Calculated properties

compound; symmetry; case; measured; theory; mean atomic volume [Å3/atom]
SrGaSi; #47; -; -; HSE12+SOC; 24.0
anticotunnite lithia; -; (001) plane strained biaxially by +2.4%; unstrained Li2O (Fm-3m): volume = 8.23 Å³/atom (diffraction); vdW-DF2; 8.6
CuCNO; #186; -; -; PBEsol; 11.9
Ru₃TiAl₂; #164; -; -; SCAN; 13.5